compound	symmetry	case	functional	remark	volume [Å³ per atom]	experiment
Mn3CrTa2	R-3m	-	vdW-DF-cx	-	13.0	-
GaInAsP	P-4m2	-	DFT-PBEsol	-	24.0	-
Re3Si4	I4/mmm	at 8 GPa	SG4	-	12.6	-
Y4Se3STe2	C2	-	DFT-HSE06	-	31.6	-
WIr2Ni	P4/mmm	-	DFT (LDA)	-	13.3	-
LiO8	Cm	under 1.5 GPa pressure	DFT-HSE06	doubtful: it relaxed to a cell whose proportions differ from the given one's by over 8%	10.3	-
Al4Cu2NiPt	Pmmm	-	BEEF-vdW	-	13.5	-
Cu2GeSiAs4	I-42m	-	DFT-r2SCAN	-	20.6	-
ZnCa3O	Pm-3m	-	DFT-PBEsol	-	21.6	-
Cu2S (cuprous sulfide)	Pn-3m	-	optB88-vdW	-	20.3	Cu2S (P43212): volume 15.02 Å³/atom (diffraction)
Ni2Ru3	R-3m	-	DFT-PBEsol	-	12.4	-
Ag2Na4Rb2SO3	Pm	-	DFT-PBEsol	-	21.3	-
Hg6S2Se3Te	P3m1	-	DFT-r2SCAN	-	29.3	-
Al2B2SbAs3	Cm	-	DFT-PBEsol	-	19.2	-
Ga12Ru3Fe	Amm2	-	DFT-HSE06	-	17.0	-
NaAg3ZrSe4	P-43m	-	DFT-PBEsol	-	26.8	-
AgZnSc2	Fm-3m	-	SOGGA	-	18.7	-
AlGa3P2As2	R3m	+1% isotropic strain within the (11-20) plane	r²SCAN+D3(BJ)-ATM	-	21.6	-
Sc2AlGaN4	R3m	-	r²SCAN+D3(BJ)	-	10.0	-
ZnNa4P2	R-3m	-	PET-OMat-S (machine-learned potential)	-	25.3	-
Ga2Ag2LaMg	P-3m1	-	DFT-r2SCAN	-	21.1	-
TaSiC2	P63mc	-	MS-PBEl	-	12.3	-
TiS (titanium(II) sulfide)	P63/mmc	uniaxially strained by -2.4% along [1-100]	DFT-r2SCAN	-	14.7	unstrained TiS (P63/mmc): volume 15.18 Å³/atom (diffraction)
CdSiBi2	I-42d	uniaxially strained by -2% along [100]	PET-OMat-S (machine-learned potential)	-	35.0	-
RuWV4	Cmmm	-1% isotropic strain within the (001) plane	DFT-HSE06	-	13.2	-
Co2SbAsS2	P21	-	HISS	-	15.3	-
Hg3Cd4S6Se	R3m	under 4 GPa pressure	PET-MAD-S 1.6+D3(BJ) (machine-learned potential)	-	24.3	-
TiZr3Mg2O10	Cm	-	DFT-HSE06	-	12.9	-
Zr2CuSb3	P-4m2	-	DFT-HSE06	-	21.9	volume 22.51 Å³/atom (diffraction)
WVNbTi	F-43m	under 4.5 GPa pressure	r²SCAN+D3(BJ)	-	15.3	-
Sc4Sb2AsTe	Cmmm	-	PET-OMat-S (machine-learned potential)	-	24.3	-
TiFeNiAl	F-43m	-	DFT (LDA)	-	11.8	-